DFT results

GGA-PBEsol gives zinc-blende GeSi (at 2 GPa) (remark: doubtful) a directionally averaged lattice thermal conductivity at 300 K without isotope scattering of 140.4 W m-1 K-1.
PET-OMAD-S (machine-learned potential) predicts that HgK4P2 (R-3m, no. 166) has a G_H of 7.94 GPa, a polycrystalline Young's modulus (Hill) of 20.70 GPa, a C11 of 29.77 GPa, a C12 of 10.96 GPa, a C13 of 8.92 GPa and a C33 of 41.42 GPa.
GGA-PBEsol predicts that InN2Sc (R3m, no. 160) has a B_0 of 142 GPa.
GGA-PBEsol predicts that B2 MgAg (Pm-3m) has an electron-phonon coupling parameter of 0.230 and an electron MFP at 300 K of 25.59 nm.
GGA-PBEsol predicts that epsilon-TiH2 (I4/mmm) (+3.38% shear strain between [001] and [110]) has an electronic density of states near the Fermi level (within about 0.2 eV) of 0.361 states/eV per atom, an average v_F of 2.517 10⁵ m/s, a direction-averaged ω_p of 3.162 eV, a ρ_0λ averaged over transport directions of 15.55 10⁻¹⁶ Ω m², a strain energy of 0.427 meV atom⁻¹ and a stress in shear of 0.765 GPa.
GGA-PBEsol predicts that marcasite-type iron diselenide (-1% uniaxial strain along [001]) has a calculated E_gap of 0.26 eV. Measurements on unstrained FeSe2 (Pnnm) find a band gap of 0.9 eV.
GGA-PBEsol predicts that magnesium germanium nitride (P3m1, no. 156) has a mean atomic volume of 12.0 Å³/atom.
r²SCAN gives B2 RuZr (at 6 GPa) a mean atomic volume of 16.8 Å³/atom. Experimentally, RuZr (Pm-3m) at ambient pressure has a volume of 17.16 Å³/atom (diffraction).
rev-vdW-DF2 predicts that scandium(III) phosphate (I41/amd, no. 141) (on the lattice of YPO4) has a calculated E_g^dir of 4.042 eV.
GGA-PBEsol predicts that BGaP2 (P-4m2, no. 115) has a mean atomic volume of 15.5 Å³/atom.
GLLB-SC predicts that AlCaHSi (P3m1, no. 156) (-2% biaxial strain in the (0001) plane) has a hole effective mass m_h* harmonically averaged over directions of 0.423 m_0.
PET-OMat-S (machine-learned potential) predicts that Zr2HfC (P63/mmc) has a lowest optical phonon frequency at Γ (imaginary shown as negative) of 42.20 cm-1.